compound	symmetry	system	method	remark	result	measured
MgBe₂Te₃(010) surface	Cc	film thickness 12.6 Å	DFT (PBEsol)	-	ionization energy 5.33 eV	-
Bi3Te2Se	P-3m1	neutral Te-on-Se antisite, 36-atom cell	BEEF-vdW	-	calculated energy separation between the highest filled and lowest empty states 0.000 eV	-
GaAl6P3As4	P-1	neutral Ga-on-As antisite (next to 4 Al and 2 Ga), 28-atom cell	HSEsol	-	near-Fermi-level density of states (DOS, window half-width ≈ 0.4 eV) 0.237 states/eV per atom	-
B19 VPt(001) surface	-	film thickness 14.2 Å	r2SCAN+SOC	-	near-Fermi-level density of states (DOS, window half-width ≈ 0.2 eV) 1.105 states/eV per atom	-
Hf₂NbVN₄(010) surface	Cm	film thickness 7.8 Å	r2SCAN meta-GGA	-	near-Fermi-level density of states (DOS, window half-width ≈ 0.2 eV) 0.395 states/eV per atom	-
Ga₁₃C₂	R3̄m	-	PET-OMat-S (machine-learned potential)	-	enthalpy of formation 0.19 eV per atom	-
TeO2	Ima2	S substituting for O (site 2 of 3), 1 in 32	HSE06 hybrid DFT	doubtful: it includes the strain energy of another functional's geometry	energy of substitution 2.45 eV	-
La₂Al₂Ge(100) surface	Cmcm	film thickness 4.1 Å	rMS-RPBEl	doubtful: the cells may differ in a second way, such as a distortion that only some of them made, so their differences needn't come from the stated change	work function 2.89 eV	-
Pu₂TaRh₉	P3̄m1	-	PET-OMat-S (machine-learned potential)	-	enthalpy of formation -0.33 eV per atom	-
NiTi	Pnma	(001) surface, 10.1 Å film	DFT-LDA	doubtful: it includes the strain energy of another functional's geometry	surface energy σ 2.44 J/m²	-
InSe2	-	neutral Se vacancy (next to 3 In) in a sheet, 24-atom cell	r2SCAN+D3(BJ)-ATM	-	M_tot per cell 2 μ_B; maximum local spin moment 0.316 μ_B	-
wurtzite GaP	P63mc	-	DFT (PBEsol)	-	calculated largest E_g near the Fermi energy 1.275 eV; calculated energy separation between the highest filled and lowest empty states 1.275 eV	GaP (P63mc): band gap 2.19 eV (nanostructure, film, 10 K, photoluminescence excitation)